Task: estimate the DFT (PBEsol) result for Hg5S3SeTe in R3m (remark: doubtful).
Answer: density of states within about 0.2 eV of the Fermi level 0.356 states/eV per atom

Task: estimate the SevenNet-0 (machine-learned potential) result for CuMnO2 in P-1 (+2% biaxial strain in the (001) plane).
Answer: volume 13 Å³ per atom
In experiments on unstrained CuMnO2 (C2/m), the volume is 11.38 Å³/atom (diffraction).

Q: What does MACE-MPA-0 (machine-learned potential) give for SnMg4O5 in I4/mmm (remark: without LO-TO splitting)?
A: The top optical phonon is 553 cm⁻¹.

Task: estimate the HSE06 hybrid DFT result for Rb2VSeCl5 in I4mm.
Answer: density 3.049 g/cm³, mean distance to the nearest neighbour 2.578 Å, lattice constant a 7.273 Å, lattice constant c 9.847 Å and mean distance from the V site to its 6 nearest neighbours 2.321 Å

Q: What does HSE06 hybrid DFT give for RbScGaF7 in Imma (remark: doubtful: it includes the strain energy of another functional's geometry)?
A: The energy relative to the Amm2 order is -9.492 meV/atom.

Task: estimate the HSE06 hybrid DFT result for Ta6FeBi2 in P-62m (on the lattice of Zr6FeBi2).
Answer: calculated band gap 0.0 eV

Task: estimate the r2SCAN meta-GGA result for Am2O2BrCl in P4mm (+3% biaxial strain in the (100) plane, other dimensions held).
Answer: largest spin moment on one atom 6.029 μB

Task: estimate the PET-OMAD-S (machine-learned potential) result for D022 VAl3 (+3.6% shear strain between [100] and [001]).
Answer: energy relative to the unstrained cell 5.227 meV/atom and shear stress 3.319 GPa

Task: estimate the PET-OMat-S (machine-learned potential) result for chalcopyrite CdSnP2 in I-42d (+2% biaxial strain in the (100) plane, other dimensions held).
Answer: energy relative to the unstrained cell 7.653 meV/atom and mean in-plane stress, positive in tension 2.203 GPa

Task: estimate the HSE06 hybrid DFT result for Zr2Ir3CuSi4 in P-4m2 (+1% biaxial strain in the (001) plane).
Answer: density of states within about 0.2 eV of the Fermi level 0.344 states/eV per atom, energy relative to the unstrained cell 1.358 meV/atom and mean in-plane stress, positive in tension 1.402 GPa

Q: What does OFR2 give for SrPdSb in P63/mmc?
A: The volume is 27 Å³ per atom.

Task: estimate the PET-OMAD-S (machine-learned potential) result for Ga4Al3N2As5 in R3m.
Answer: bulk modulus 81 GPa

Q: What does r2SCAN meta-GGA give for Cs2LiVI6 in P-3m1?
A: The volume is 40 Å³ per atom.

Task: estimate the PET-OMat-S (machine-learned potential) result for NdPt2Zn3 in P6/mmm (remark: without LO-TO splitting).
Answer: top optical phonon 225 cm⁻¹

Q: What does DFT (PBEsol) give for AgInSn in F-43m?
A: The calculated band gap is 0.0 eV.

Q: What does DFT (PBEsol) give for CaMgTi2O6 in Pmn2_1?
A: The energy of formation is -3.1 eV per atom.